Calculated properties

At the GGA-PBEsol level, trigonal Ga2PAs [P3m1] shows a softest optical mode frequency at q = 0 (negative if unstable) of 61.80 cm⁻¹.
According to GGA-PBE, orthorhombic CoWP [Pnma] has an atomic volume of 12.2 A^3/atom.
According to GGA-PBE, K6MnSe4 [P63mc] (spins alternating (0001) planes) has a computed lowest direct bandgap of 1.444 eV.
At the GGA-PBEsol level, hexagonal titanium diboride [P6/mmm] (cell parameters taken from HfB2) shows a softest optical mode frequency at q = 0 (negative if unstable) of 365.8 cm⁻¹.
According to MACE-MPA-0 (machine-learned potential), rhombohedral NaSbTe2 [R-3m] has a heat of formation of -0.48 eV/atom.
At the GGA-PBEsol level, 1T-hafnium diselenide (remark: doubtful: it includes the strain energy of another functional's geometry) shows a heat of formation of -1.38 eV/atom.
According to GGA-PBEsol, tetragonal copper silver selenide [P4/nmm] (uniaxial strain ε = +1% along [110]) has an atomic volume of 16.9 A^3/atom. In the lab, unstrained AgCuSe (Pmmn) shows a volume of 17.57 Å³/atom (diffraction).
At the LDA level, orthorhombic Mo2Se3Te [Imm2] ((010)-plane biaxial strain: +1.5%) shows a mh* (harmonic average over directions) of 0.970 m0.
According to r2SCAN+D3(BJ), monoclinic ruthenium tetroxide [C2/c] has an average electron effective mass of 2.36 m0.
According to r²SCAN, monoclinic Co8Si3Ge [Pm] (ferromagnetic order) has a DOS near EF (about ±0.4 eV) of 0.662 states/eV per atom, a spin polarization near EF of -39.07 % and a largest atomic spin magnetic moment of 1.151 μB.
At the HSE06@PBE level, tetragonal CsInHf2O6 [P4/mmm] (pressurized to 9 GPa) shows a computed lowest direct bandgap of 1.887 eV.
According to LAK, a sheet of InS (on the lattice of InSe) has an E_vac − E_VBM of 6.37 eV.
According to HSE06@PBE, a sheet of SnBiSbTe4 has a computed lowest direct bandgap of 1.051 eV.
At the GGA-PBEsol level, zincite (zinc oxide) (under biaxial strain of -2.4% in the (0001) plane, other dimensions fixed) shows a softest optical mode frequency at q = 0 (negative if unstable) of 77.66 cm⁻¹.
According to GGA-PBEsol, rhombohedral Co3PdSi4 [R3] has an atomic volume of 11.4 A^3/atom.
According to r²SCAN, WMo3N4 [P63mc] (at 5 GPa) has a lattice constant a of 5.696 Å, a c of 5.650 Å, a mass density of 11.04 g/cm3, an average nearest-neighbor distance ⟨dNN⟩ of 2.135 Å, a shortest center-to-vertex distance in the Mo coordination polyhedron of 2.160 Å and a d_max from Mo to its first coordination shell of 2.203 Å.
According to HSE06@PBE, WO3 [Pm-3m] (+0.8% biaxial strain in the (111) plane) has a computed lowest direct bandgap of 3.142 eV. In the lab, unstrained WO3 (P21/c) shows a smallest direct gap of 3.5 eV (direct optical gap, photoelectrochemical).
According to r²SCAN, orthorhombic Zr2CSi [Pmc21] has a mass density of 6.300 g/cm3, an average nearest-neighbor distance ⟨dNN⟩ of 2.365 Å, a lattice constant a of 3.416 Å, a unit-cell parameter b of 5.066 Å, a c of 6.779 Å and a first-shell ⟨d⟩ at the Zr site of 2.758 Å.
At the LDA level, rhombohedral Na2TiMoO6 [R3] ((0001)-plane biaxial strain: -3%) (remark: doubtful) shows a mh* (harmonic average over directions) of 2.178 m0.
At the GGA-PBE level, trigonal GaAlP2 [P3m1] shows a mh* (harmonic average over directions) of 0.315 m0.
According to PET-MAD-S 1.6+D3(BJ) (machine-learned potential), cubic K2NaAsCl6 [Fm-3m] (pressurized to 1 GPa) has an atomic volume of 25.8 A^3/atom.
According to GGA-PBE, orthorhombic La2FeNiIn [Pbam] has an atomic volume of 23.5 A^3/atom.
At the GGA-PBEsol level, PbTiO3 [R3m] (on the lattice of BaTiO3) shows a computed lowest direct bandgap of 2.451 eV.
According to optB86b-vdW, MoSi2-type Hf2Cu [I4/mmm] has a DOS near EF (about ±0.2 eV) of 0.498 states/eV per atom and a mean Fermi speed of 3.937 10⁵ m/s.
According to GGA-PBE, rhombohedral Li2TaSbO6 [R-3] has an elastic constant C13 of 102.0 GPa, an elastic constant C33 of 279.1 GPa, an elastic constant C44 of 121.3 GPa, a Poisson's ratio (Voigt–Reuss–Hill average) of 0.219, an isotropic aggregate VP of 6.732 km/s and a vt (polycrystal) of 4.038 km/s.
At the PET-OMat-S (machine-learned potential) level, rhombohedral InGa2Al2P5 [R3m] shows a modulus of rigidity (Hill average) of 43.60 GPa, a Young's modulus E in the Hill approximation of 109.4 GPa, an elastic constant C11 of 137.9 GPa, an elastic constant C12 of 45.04 GPa, an elastic constant C13 of 36.83 GPa and an elastic constant C33 of 154.6 GPa.
According to LDA, cubic Zn2C [Fm-3m] has a modulus of rigidity (Hill average) of 90.73 GPa, a Young's modulus E in the Hill approximation of 229.7 GPa, an elastic constant C11 of 333.1 GPa, an elastic constant C12 of 78.45 GPa and an elastic constant C44 of 72.12 GPa.
At the LDA (VWN) level, α-CoI2 [P-3m1] (remark: not the ground state) shows a DOS near EF (about ±0.2 eV) of 2.200 states/eV per atom, a mean Fermi speed of 0.789 10⁵ m/s, a spin polarization near EF of -62.61 % and a largest atomic spin magnetic moment of 2.208 μB.
At the GGA-PBEsol level, an isolated sheet of SnPt4Se10 (+1% equibiaxial in-plane strain) shows a computed lowest direct bandgap of 1.101 eV.
At the r²SCAN level, tetragonal PtTe [P42/mmc] shows a mass density of 10.08 g/cm3, an average nearest-neighbor distance ⟨dNN⟩ of 2.608 Å, a lattice constant a of 3.950 Å, a c of 6.814 Å and a mean distance between the tellurium site and the 4 closest atoms of 2.608 Å.
At the r²SCAN level, orthorhombic Cs2Te3 [Cmc21] (under +2.25% shear between [100] and [010]) shows an average electron effective mass of 0.43 m0.
According to GGA-PBEsol, TaVS2 [R-3m] has an atomic volume of 14.3 A^3/atom.